First-principles data

We ran HSE06 on yavapaiite-type BaGeP2O8 and found that its theoretical electronic band gap is 6.55 eV.

When L10 NiFe [P4/mmm] (+3% uniaxial strain along [100], other dimensions held) is calculated with optPBE-vdW, the theoretical electronic band gap is 0.00 eV.

When LiCaAs [P4/nmm] is calculated with mBEEF, the theoretical electronic band gap is 1.69 eV.

When TiPtSi [P6_3mc] is calculated with HSEsol, the theoretical electronic band gap is 0.00 eV.

When NaLiCdTiO4 [I-4] is calculated with M08-SO, the theoretical electronic band gap is 6.87 eV.

When Sr2SF2 [P-3m1] is calculated with r2SCAN, the theoretical electronic band gap is 3.92 eV.

When Cs2AgRhF6 [Fm-3m] is calculated with PBEsol+DMFT, the theoretical electronic band gap is 1.88 eV.

When PbCdSn2Se4 [C2/m] (+3% biaxial strain in the (010) plane) is calculated with HSE06, the theoretical electronic band gap is 0.63 eV.

We ran HSE06 on MgTe [F-43m] and found that its theoretical electronic band gap is 3.26 eV. Experimentally, it has a band gap of 3.6 eV.

When Pb2ZnSSe2 [Imm2] is calculated with HISS+SOC, the theoretical electronic band gap is 1.56 eV.

When Cs2AgRhCl6 [P-3m1] (-1% biaxial strain in the (10-10) plane) is calculated with r2SCAN, the theoretical electronic band gap is 1.64 eV.

When SbGa3N3As [P3m1] is calculated with M06-SX, the theoretical electronic band gap is 0.00 eV.